Computed values

C14 Laves phase CaLi2 (P63/mmc) by DFT (r2SCAN) => formation energy per atom -0.02 eV/atom [experiment: formation enthalpy = -8.099 kJ/mol (solution calorimetry in liquid Al)]